{"formula": "Ga₂Al₂NP₃", "sg": "C2", "case": "point defect O_N, 1 in 4", "xc": "GGA-PBE", "computed widest gap near the Fermi level [eV]": 0.861, "computed gap between filled and empty levels [eV]": 0.000}
{"formula": "magnesium acetylide", "sg": "I4/mmm", "xc": "mBJ", "computed widest gap near the Fermi level [eV]": 2.863, "computed gap between filled and empty levels [eV]": 2.863}
{"formula": "ordered GaSe₀.₇₅S₀.₂₅", "sg": "P3m1", "case": "point defect Zn_Ga (site 3 of 4), under -2.4% of biaxial strain in the (0001) plane, 1 in 16", "xc": "PBE+D3(BJ)", "remark": "doubtful: the moment doesn't fit the electron count, so bands are partly filled on this k-mesh", "computed widest gap near the Fermi level [eV]": 1.085, "computed gap between filled and empty levels [eV]": 0.000}
{"formula": "SnGe3Si2N8", "sg": "Pm", "case": "neutral Ge vacancy (site 2 of 3), 28-atom cell", "xc": "GGA-PBE", "remark": "doubtful: the moment doesn't fit the electron count, so bands are partly filled on this k-mesh", "computed widest gap near the Fermi level [eV]": 1.200, "computed gap between filled and empty levels [eV]": 0.000}
{"formula": "open-framework silicon (Si24)", "case": "neutral point defect Siᵢ, 36-atom cell", "xc": "SCC-DFTB (tight binding)", "computed widest gap near the Fermi level [eV]": 0.745, "computed gap between filled and empty levels [eV]": 0.124, "lab value": "undoped Si (Cmcm): band gap = 1.29 eV (powder, optical absorption edge)"}
{"formula": "hexagonal lanthanum(III) oxide", "sg": "P3̄m1", "xc": "GGA-PBE", "computed widest gap near the Fermi level [eV]": 3.854, "computed gap between filled and empty levels [eV]": 3.854, "lab value": "band gap = 6.0 eV"}
{"formula": "Bi2TiMoO8", "sg": "C2", "xc": "GGA-PBE", "computed widest gap near the Fermi level [eV]": 1.860, "computed gap between filled and empty levels [eV]": 1.860}
{"formula": "AlGaF6", "sg": "R-3", "case": "neutral Ga interstitial, 32-atom cell", "xc": "WC", "computed widest gap near the Fermi level [eV]": 3.000, "computed gap between filled and empty levels [eV]": 0.000}
{"formula": "ordered Cd₀.₂Mg₀.₈O", "sg": "I4̄m2", "case": "point defect N_O (site 3 of 3), 10% N", "xc": "r²SCAN", "computed widest gap near the Fermi level [eV]": 0.815, "computed gap between filled and empty levels [eV]": 0.815}
{"formula": "tetragonal caesium bifluoride", "case": "neutral point defect Vac_H, 32-atom cell", "xc": "PBEsol+D3", "computed widest gap near the Fermi level [eV]": 5.077, "computed gap between filled and empty levels [eV]": 1.455}
{"formula": "molybdenum sulfide selenide", "sg": "P3̄m1", "case": "point defect Sb_Se (site 1 of 2), 8.33% Sb", "xc": "r2SCAN+D3(BJ)", "computed widest gap near the Fermi level [eV]": 0.361, "computed gap between filled and empty levels [eV]": 0.000, "lab value": "MoSeS (Janus 1H monolayer, P3m1): optical gap = 1.75 eV (monolayer, 77 K, photoluminescence)"}
{"formula": "MoWO6", "sg": "P4mm", "case": "under +1.5% of biaxial strain in the (001) plane", "xc": "HSE", "computed widest gap near the Fermi level [eV]": 1.068, "computed gap between filled and empty levels [eV]": 1.068}
{"formula": "chalcopyrite copper gallium selenide", "sg": "I4̄2d", "case": "neutral point defect Vac_Cu, 32-atom cell", "xc": "GGA-PBEsol", "computed widest gap near the Fermi level [eV]": 0.368, "computed gap between filled and empty levels [eV]": 0.000, "lab value": "undoped CuGaSe2 (chalcopyrite, I-42d): band gap = 1.7 eV (298 K)"}
{"formula": "ordered Ge₁.₅Si₁.₅N₄", "sg": "R3", "case": "point defect S_N (next to 2 Ge and 1 Si), 1 in 16", "xc": "GGA-PBEsol", "computed widest gap near the Fermi level [eV]": 1.451, "computed gap between filled and empty levels [eV]": 0.000}
{"formula": "TiSn₃S₆Se₂", "sg": "Cm", "case": "point defect Br_Se (next to 2 Sn and 1 Ti), 1 in 4", "xc": "GGA-PBE", "computed widest gap near the Fermi level [eV]": 0.397, "computed gap between filled and empty levels [eV]": 0.000}
{"formula": "SiC7", "sg": "P-42m", "case": "under +0.8% of biaxial strain in the (001) plane", "xc": "vdW-DF-cx", "computed widest gap near the Fermi level [eV]": 2.392, "computed gap between filled and empty levels [eV]": 2.392}
{"formula": "rutile-type calcium bromide", "case": "neutral point defect Vac_Br, 24-atom cell", "xc": "HSE06@PBE", "computed widest gap near the Fermi level [eV]": 3.691, "computed gap between filled and empty levels [eV]": 0.959, "net spin moment of the cell [μB]": 1, "largest spin moment on one atom [μB]": 0.034}
{"formula": "HgZn₂S₂Se", "sg": "P3m1", "case": "point defect Al_Hg (next to 1 S and 3 Se), 16.7% Al", "xc": "PBEsol0", "computed widest gap near the Fermi level [eV]": 0.416, "computed gap between filled and empty levels [eV]": 0.000}
{"formula": "Zr3Si3N8", "sg": "R3", "case": "neutral Cu interstitial, 28-atom cell", "xc": "GGA-PBEsol", "computed widest gap near the Fermi level [eV]": 2.225, "computed gap between filled and empty levels [eV]": 0.000}
{"formula": "ordered Mg₀.₅Zn₀.₅SiN₂", "sg": "Pc", "case": "neutral point defect Vac_Mg, 32-atom cell", "xc": "DFT-LDA", "computed widest gap near the Fermi level [eV]": 3.316, "computed gap between filled and empty levels [eV]": 0.000}
{"formula": "PdPt₃S₄", "sg": "Fmmm", "case": "neutral point defect Vac_S, 24-atom cell", "xc": "HSE", "computed widest gap near the Fermi level [eV]": 1.188, "computed gap between filled and empty levels [eV]": 1.188}
{"formula": "ordered Hf₀.₂₅Zr₀.₂₅Ti₀.₅O₂", "sg": "I4̄m2", "case": "neutral point defect Hf_Ti (site 2 of 2), 36-atom cell", "xc": "PW91", "computed widest gap near the Fermi level [eV]": 3.610, "computed gap between filled and empty levels [eV]": 3.610}
{"formula": "w-boron nitride", "sg": "P6₃mc", "case": "point defect O_N, 1 in 18", "xc": "PBEsol+D3(BJ)", "computed widest gap near the Fermi level [eV]": 4.965, "computed gap between filled and empty levels [eV]": 0.000, "lab value": "undoped BN (phase not stated): band gap = 5.8 eV (298 K)"}
{"formula": "yttrium indium oxide", "sg": "R32", "case": "point defect N_O (site 1 of 2), 1 in 18", "xc": "r²SCAN", "remark": "doubtful", "computed widest gap near the Fermi level [eV]": 1.200, "lab value": "undoped YInO3 (P63cm): band gap = 3.8 eV (powder, diffuse reflectance edge)"}